DFT results

## SSe2Ta2Te (P3m1)
PBE+D3(BJ) results
density of states within about 0.4 eV of the Fermi level: 0.527 states/eV per atom
energy of mixing from Ta2Se3S and Ta2Te3S in the P3m1 structure: 9.182 meV/atom

## B1 NZr
PBEsol results
density of states within about 0.4 eV of the Fermi level: 0.324 states/eV per atom
shear modulus (Hill average): 162.3 GPa
Young's modulus (Hill average): 405.8 GPa
elastic constant C11: 600.1 GPa
elastic constant C12: 105.9 GPa
elastic constant C44: 121.7 GPa
expt.: shear modulus = 153 GPa (rock salt, average shear modulus), Young's modulus = 510 GPa (fcc), C11 = 471 GPa (rock salt), C12 = 88 GPa (rock salt), C44 = 138 GPa (295 K, neutron scattering)

## hexagonal O2SY2 (11-20) surface, 3.8 Å thick layer
HSE06@PBE results
theoretical band gap: 3.9 eV
expt.: bulk O2SY2 (P-3m1): band gap = 4.6 eV

## CdMg2O4Zn (P3m1)
PBE results
remark: without LO-TO splitting
highest zone-center phonon frequency: 595 cm⁻¹

## Ni2GeSi (Pmn21)
PBEsol results
bulk modulus: 168 GPa

## Ti2CuAl (Cmmm), Zr substituting for Ti, 25% Zr
optB88-vdW results
density of states within about 0.4 eV of the Fermi level: 0.953 states/eV per atom

## InAl3As4 (Amm2)
r2SCAN results
volume: 24 Å³ per atom

## SrTiO3 (P4/mmm), neutral O vacancy (site 1 of 2), under +1.5% of biaxial strain in the (001) plane, 30-atom cell
PBEsol results
mean outward shift of the defect site's first shell of neighbours: 0.076 Å
largest shift of a host atom: 0.176 Å

## Pt2SSeTe2 (P3m1)
PBE+D3(BJ) results
formation energy: -0.4 eV per atom

## Ba2SrCaTi4O12 (I4/mmm)
PBE results
volume: 13 Å³ per atom

## CaPt4Sc (F-43m), neutral Sc_Pt, 24-atom supercell, elemental reference states
SCAN results
remark: doubtful: it includes the strain energy of another functional's geometry
formation energy: -0.2 eV

## Au (100) surface (I4/mmm), 8.5 Å thick layer
PBE results
theoretical band gap: 0.0 eV
expt.: bulk Au (phase not stated): band gap = 0 eV (a metal, no gap)

## BrC2IY2, freestanding sheet
PET-OMAD-S (machine-learned potential) results
energy of mixing from YCBr and YCI as such sheets: 0.793 meV/atom

## alpha-WB (I41/amd), (110) surface, 4.4 Å film
rev-vdW-DF2 results
work function: 5.0 eV

## ordered Hf0.8Ti0.2C (100) surface (C2/m), 13.9 Å thick layer
PBEsol results
mean distance to the nearest neighbour: 2.185 Å
distance between the film's outermost nuclei: 12.73 Å
shortest distance between two atoms: 1.989 Å

## C3GeTa4 (P-43m), neutral Vac_C, 64-atom supercell, elemental reference states
PET-OMat-S (machine-learned potential) results
formation energy: 1.7 eV

## ordered Si0.5Sn0.5 (10-11) surface (R-3m), 14.3 Å thick hydrogen-passivated film
PBE results
remark: doubtful
density of states within about 0.2 eV of the Fermi level: 0.046 states/eV per atom

## Ge2MgO6Zn (R3)
rigid-ion Morse (force field) results
shear modulus (Hill average): 89.63 GPa
Young's modulus (Hill average): 232.2 GPa
elastic constant C11: 383.4 GPa
elastic constant C12: 147.8 GPa
elastic constant C13: 88.76 GPa
elastic constant C33: 309.0 GPa

## Ba2SnTiO6 (Amm2)
PBEsol results
lattice constant a: 8.036 Å
lattice constant b: 5.768 Å
lattice constant c: 5.792 Å

## AgOPTh, film with its surfaces parallel to the (100) planes, thickness: approx. 8 Å, indexing: ordered cell, substitution: Zr for outermost Th
PBEsol results
electron affinity: 3.8 eV

## CaO6SrTi2, film with its surfaces parallel to the (100) planes, around 8 angstroms thick, outermost oxygen swapped out for selenium
PBE results
ionization potential: 6.7 eV

## GaIn2N3 (100) surface (Cmc21), 15.6 Å thick layer
PBE results
ionization potential: 5.2 eV

## WC-type ZrS (P-6m2), (11-20) surface, 8.6 Å film
HSE06 results
work function: 3.4 eV

## BiSbSe2Te, freestanding sheet
LDA results
electron affinity: 4.8 eV

## SSeSn (110) surface (Imma), 10.8 Å thick layer
PBE results
mean distance to the nearest neighbour: 2.596 Å
distance between the film's outermost nuclei: 8.907 Å
shortest distance between two atoms: 2.504 Å

## GaN (11-20) surface, 11.1 Å thick layer
PBEsol results
surface energy: 1.9 J/m²

## Al2CoNi2Ti (11-20) surface (P3m1), 8.2 Å thick layer
PBE results
surface energy: 1.8 J/m²

## WNbTe4, neutral Nb-on-Te antisite (next to 2 Nb and 1 W) in a sheet, 36-atom cell
r2SCAN results
density of states within about 0.4 eV of the Fermi level: 0.430 states/eV per atom

## ordered Sc0.75Al0.25N (Pm-3m)
PBE results
shear modulus (Hill average): 158.9 GPa
Young's modulus (Hill average): 377.7 GPa
energy of mixing from ScN and AlN in the Fm-3m structure: 120.9 meV/atom
Poisson's ratio (Hill average): 0.189
longitudinal speed of sound in a polycrystal: 9.976 km/s
transverse speed of sound in a polycrystal: 6.179 km/s

## AsGaInN (11-20) surface (P3m1), 7.4 Å thick layer
RPBE+D3 results
electron affinity: 4.2 eV

## AlGa2N3 (010) surface (Imm2), 19.1 Å thick layer
r2SCAN results
remark: doubtful: it includes the strain energy of another functional's geometry
surface energy: 2.1 J/m²

## AgIn2KSe4 (I-4)
MACE-MPA-0 (machine-learned potential) results
formation energy: -0.6 eV per atom